First-principles data

delafossite ScCuO2 (space group #166) / DD-RSH-CAM / calculated widest band gap in the vicinity of the Fermi level 4.686 eV / calculated ε(lowest unoccupied) − ε(highest occupied) 4.686 eV; vs expt.: optical gap 3.88 eV (3-layer polytype, powder, UV-vis absorption spectra)
SrAgZnSi2 (space group #119) / DFT-r2SCAN / calculated energy band gap 0.00 eV
HfIn2 (space group #65) / AM05 (remark: doubtful: it includes the strain energy of another functional's geometry) / heat of formation -0.18 eV atom⁻¹
Ba2RhPdGa (space group #129) / DFT-PBEsol / heat of formation -0.50 eV atom⁻¹
InAl3BP5 (space group #8) / DFT-HSE06 / calculated energy band gap 1.07 eV
WMoS2Se2, sheet / DFT (LDA) / calculated widest band gap in the vicinity of the Fermi level 1.566 eV / calculated ε(lowest unoccupied) − ε(highest occupied) 1.566 eV
LaIrSn3 (space group #107), (100) surface, 7.1 Å slab / HSE12s (remark: doubtful: it includes the strain energy of another functional's geometry) / surface energy σ 0.89 J m⁻²
AuAgF6 (space group #149), neutral V(F), 24 atoms/cell / DFT-HSE06 / calculated widest band gap in the vicinity of the Fermi level 1.413 eV / calculated ε(lowest unoccupied) − ε(highest occupied) 1.413 eV / total magnetic moment per cell 1 μB / largest local spin magnetic moment μ_spin 0.547 μB
In2Al2P3As (space group #42), Te(As), 1 in every 4 substituted / r2SCAN+rVV10 (remark: doubtful: it includes the strain energy of another functional's geometry) / ΔE_sub 1.31 eV
Fe2CoNi (space group #47) / DFT-PBEsol / DOS within ~0.4 eV of EF 1.224 states/eV per atom / degree of spin polarisation around EF -20.59 % / largest local spin magnetic moment μ_spin 2.527 μB
TiMo3Se2Te6 (space group #156), S(Te) (site 1 of 6), 1 in every 18 substituted / DFT-r2SCAN (remark: doubtful: it includes the strain energy of another functional's geometry) / ΔE_sub -0.92 eV
Co3PdNi2 (space group #123), (110) surface, 3.5 Å slab / DFT-r2SCAN / surface energy σ 2.13 J m⁻²